First-principles data

* orthorhombic Si2CGe (Fmm2): r2SCAN V/N 16.4 A^3/atom
* α-Sr2CrO4 (I4/mmm), (001) facet, 6.3 Å thick film: r2SCAN calculated electronic band gap 0.00 eV [experiment: Sr2CrO4 (I4/mmm): band gap 0.3 eV (film, in-plane optical conductivity)]
* orthorhombic AgCuF3 (Pnma): SevenNet-l3i5 (machine-learned potential) VRH shear modulus G 12.62 GPa, isotropic Young's modulus in the Voigt–Reuss–Hill (VRH) scheme 35.71 GPa, VRH Poisson's ratio 0.414, longitudinal wave speed c_L in a polycrystal 3.809 km s⁻¹, S-wave velocity of the polycrystalline material 1.457 km s⁻¹, Debye temperature from elastic constants 210.6 K
* cubic LaTa4O12 (Im-3m), Nb at the Ta position (Nb_Ta), 1 of 8 replaced: HISS+SOC DOS within ~0.4 eV of E_F 0.268 states/eV per atom
* orthorhombic La2Rh4NiAs3 (C222), Pb at the As position (Pb_As) (4-fold site), 1 of 9 replaced: mBEEF (remark: doubtful: it includes the strain energy of another functional's geometry) energy of substitution 1.93 eV
* CuAsSe2 (Pnma): r2SCAN+rVV10 orientationally averaged effective hole mass (harmonic average) 0.303 m_e
* orthorhombic NbRhNi2 (Pmmn), Pd at the Rh position (Pd_Rh), 1 of 8 replaced: HSE06 energy of substitution 0.46 eV
* monoclinic ordered In0.6Ga0.4As0.8Sb0.2 (Cm), (010) facet, 8.5 Å thick film: vdW-DF3-opt2 calculated direct band gap 0.834 eV
* rhombohedral Co2PtNi3 (R-3m), (0001) facet, 6.2 Å thick film: PET-OMat-S (machine-learned potential) specific surface energy 1.62 J m⁻²
* orthorhombic Rb2PdSSe (Imm2), neutral Pd vacancy (V_Pd), 35-atom supercell: mTASK (remark: doubtful: the run may have ended in a false, metastable or unconverged electronic or spin state) net spin magnetic moment per cell 2 μ_B
* Ta2NbO6 (P42/mnm), (100) surface, 9.9 Å film: r2SCAN conduction band minimum below the vacuum level 4.69 eV
* orthorhombic ordered Cd0.25Zn0.75Se0.75Te0.25 (Imm2): HSE06 calculated electronic band gap 1.47 eV
* orthorhombic Sr2MnPt3Si4 (C222), Pd at the Pt position (Pd_Pt) (4-fold site), 1 of 9 replaced: optB86b-vdW DOS within ~0.4 eV of E_F 0.538 states/eV per atom, electron spin polarization in an energy window around E_F -4.81 %, net spin magnetic moment per cell 8.619 μ_B, largest local magnetic moment (spin contribution) 2.981 μ_B
* tetragonal Ti2C (I4_1/amd), Ga at the Ti position (Ga_Ti), 1 of 16 replaced: PBEsol energy of substitution 2.06 eV
* rhombohedral MgYAu4Zn2 (R-3m), (11-20) facet, 4.5 Å thick film: BEEF-vdW (remark: doubtful) DOS within ~0.2 eV of E_F 0.495 states/eV per atom
* monoclinic In3GaAl2P6 (Cm): HSE06 calculated largest E_g near the Fermi energy 2.124 eV, calculated HOMO-LUMO gap 2.124 eV
* Pb3SnSe4 (I4/mmm): HSE06 calculated electronic band gap 0.17 eV
* orthorhombic ZrIrGe (Pnma): PBEsol Debye temperature from elastic constants 374.2 K [experiment: Debye temperature 374 K (polycrystal, calorimetric, T^3 term of low-temperature specific heat)]
* MgSc2SnO6 (P-3m1): HSE06 cell parameter a 3.345 angstrom, lattice constant c 12.73 angstrom, ρ_calc 4.426 g/cm³, ⟨d_NN⟩ 2.006 angstrom, minimum distance between any two atoms 1.874 angstrom
* tetragonal ZnAl2SiAs4 (I-42m): PBEsol elastic modulus C33 110.8 GPa, elastic modulus C44 53.69 GPa, VRH Poisson's ratio 0.264, longitudinal wave speed c_L in a polycrystal 5.543 km s⁻¹, S-wave velocity of the polycrystalline material 3.140 km s⁻¹, Debye temperature from elastic constants 370.1 K
* monoclinic ordered TaSe1.25S0.75 (Cm): rVV10 ΔH_f -0.87 eV/atom
* orthorhombic WInO4 (Cmmm), (010) facet, 14.1 Å thick film: SevenNet-0 (machine-learned potential) specific surface energy 0.42 J m⁻²
* monoclinic CuZnF5 (C2/c), neutral Zn vacancy (V_Zn), vs. pure elements, 28 atoms/cell: PBEsol (remark: not the ground state; doubtful) defect formation enthalpy ΔH_f 6.70 eV
* hexagonal TaCu2 (P6/mmm), (11-20) facet, 4.2 Å thick film: PBEsol work function Φ 4.78 eV